DFT results

Na3TeF [Pm-3m], -1.6% biaxial strain in the (001) plane / HSE12+SOC (remark: without LO-TO splitting) / highest phonon wavenumber at q = 0 (without LO–TO splitting) 262 cm-1
RuRh2Pd [P4/mmm] / hybrid DFT (HSE06) (remark: doubtful: it includes the strain energy of another functional's geometry) / formation energy per atom 0.03 eV per atom
Ba<sub>3</sub>O<sub>9</sub>PbSnZr [P3m1, no. 156] / DFT (LDA) (remark: doubtful) / hole conductivity effective mass (directional harmonic mean) 1.121 m₀
BaCdGaPt<sub>2</sub> [I-4m2, no. 119] / AM05 / formation energy per atom -0.56 eV per atom
Au<sub>2</sub>LaSb<sub>2</sub>Sr [P-3m1, no. 164] / PET-MAD-S 1.6 (machine-learned potential) / elastic stiffness coefficient c<sub>44</sub> 26.96 GPa / Poisson's ratio (Voigt–Reuss–Hill average) 0.297 / longitudinal sound speed in the polycrystalline material 3.206 km/s / v<sub>t</sub> (polycrystal) 1.723 km/s / θ<sub>D</sub> from the mean sound velocity 189.5 K
Pt<sub>3</sub>SiSn<sub>2</sub>Ti<sub>3</sub> [P3m1, no. 156] / DFT (r2SCAN) / electron effective mass 0.63 m₀
2H-CSi, ε<sub>biax</sub> = +1.5% in the (11-20) plane / PET-OMAD-S (machine-learned potential) / orientation-averaged phonon thermal conductivity at room temperature 378.9 W m-1 K-1 / phonon thermal conductivity κ<sub>ph</sub> in the plane normal to c at room temperature 402.3 W m-1 K-1 / κ<sub>ph</sub> ∥ c at room temperature 331.9 W m-1 K-1 / isotopically pure lattice thermal conductivity κ<sub>pure</sub> at room temperature, averaged over x, y and z 424.0 W m-1 K-1 [experiment: unstrained CSi (4H, P63mc): thermal conductivity 4.9 W/(cm K) (300 K), thermal conductivity 471 W/(m K) (single crystal, in the basal plane, 300 K, semi-insulating), thermal conductivity 345 W/(m K) (single crystal, along c, 300 K, semi-insulating)]
Bi<sub>2</sub>Ga<sub>4</sub>GeSe [I-42m, no. 121] / SevenNet-0 (machine-learned potential) / formation energy per atom -0.12 eV per atom
AcAlF<sub>6</sub> [R-3m, no. 166], at 8 GPa / DFT (PBEsol) / total (electronic + ionic) dielectric constant 9.6
Ag<sub>3</sub>CaMg<sub>2</sub> [P4/mmm, no. 123] / PET-OMat-S (machine-learned potential) / G<sub>VRH</sub> 21.37 GPa / polycrystalline Young's modulus (Hill) 56.29 GPa / elastic stiffness coefficient c<sub>11</sub> 63.71 GPa / elastic stiffness coefficient c<sub>12</sub> 42.85 GPa / elastic stiffness coefficient c<sub>13</sub> 43.47 GPa / elastic stiffness coefficient c<sub>33</sub> 75.60 GPa
Nb2As [I4/mmm] / DFT (LDA) / density of states within about 0.2 eV of the Fermi energy 0.728 states/eV per atom
ordered InP<sub>0.5</sub>As<sub>0.5</sub> [C2/m, no. 12] / PET-OMAD-S (machine-learned potential) / bulk modulus B 53 GPa
PPdRu [P4/nmm, no. 129], at the lattice parameters of CoPdP / DFT (r2SCAN) / density of states within about 0.2 eV of the Fermi energy 0.652 states/eV per atom / unscreened plasma energy averaged over polarisation directions 4.995 eV / basal-plane Drude plasma energy ħω_p 5.587 eV / c-axis Drude plasma frequency 3.526 eV / ρ<sub>0λ</sub> averaged over transport directions 8.986 10⁻¹⁶ Ω m² / ρ<sub>0λ</sub> within the basal plane 7.495 10⁻¹⁶ Ω m²
HfS<sub>3</sub>SeSn [Pm, no. 6], at the lattice parameters of TiSnS<sub>3</sub>Se / r2SCAN+D3(BJ) (remark: without LO-TO splitting) / highest phonon wavenumber at q = 0 (without LO–TO splitting) 343 cm-1
TeZn [R3m, no. 160] / DFT (LDA) / volume 27.0 Å³ per atom [experiment: TeZn (F-43m): volume 28.22 Å³/atom (diffraction)]
N<sub>6</sub>Nb<sub>2</sub>Ta<sub>3</sub>Ti [R32, no. 155] / PET-OMat-S (machine-learned potential) / formation energy per atom -1.21 eV per atom
Co<sub>3</sub>NiRh<sub>2</sub>Ti<sub>2</sub> [Fmmm, no. 69], uniaxial [001] strain of +2.4%, laterally clamped / mBEEF / calculated bandgap energy 0.00 eV
MoVTe4 [P-6m2], -1.5% uniaxial strain along [1-100] / GW (G0W0 from r2SCAN) (remark: doubtful) / calculated bandgap energy 0.23 eV
Mg<sub>2</sub>Pb<sub>2</sub>SSe<sub>3</sub> [P3m1, no. 156], at the lattice parameters of Mg<sub>2</sub>Hg<sub>2</sub>SSe<sub>3</sub> / hybrid DFT (HSE06) / calculated bandgap energy 1.01 eV
Ag2CdI4 [I-42m], +2.4% biaxial strain in the (100) plane / hybrid DFT (HSE06) / volume 40.7 Å³ per atom
CuInTiZn [F-43m, no. 216] / DFT (r2SCAN) (remark: doubtful: the average over energy may be far from the value at the Fermi level itself, and can even change the other way) / density of states within about 0.2 eV of the Fermi energy 0.541 states/eV per atom
MgAgAs-type GePtTi, ε<sub>biax</sub> = +1.6% in the (001) plane / mBEEF / strain-induced change in total energy 5.882 meV/atom / average in-plane stress (σ<sub>xx</sub> + σ<sub>yy</sub>)/2 (tensile > 0) 3.516 GPa
AsAuO<sub>2</sub> [P2<sub>1</sub>/m, no. 11], +1.6% biaxial strain in (001), no Poisson relaxation / DFT (PBEsol) / total (electronic + ionic) dielectric constant 38.3
AlCaNi<sub>3</sub>Zn [P2/m, no. 10], uniaxial [100] strain of -1.5%, laterally clamped / DFT (PBEsol) (remark: without LO-TO splitting) / highest phonon wavenumber at q = 0 (without LO–TO splitting) 386 cm-1